Computed values

* monoclinic VF2Cl2 (#13), pressure: 4.5 GPa: r2SCAN+D3(BJ) average volume per atom 15.9 Å3/atom
* orthorhombic SiS2 (#43): GAM average volume per atom 25.9 Å3/atom [measured: SiS2 (I-42d): volume = 21.34 Å³/atom (diffraction)]
* cubic ZnPd2Cu (#225), -1.6% biaxial strain parallel to (110): CHGNet 0.3.0 (machine-learned potential) average volume per atom 13.9 Å3/atom
* wurtzite GaP, pressure: 1.5 GPa: WC average volume per atom 20.1 Å3/atom [measured: GaP (F-43m) at ambient pressure: volume = 20.24 Å³/atom (diffraction)]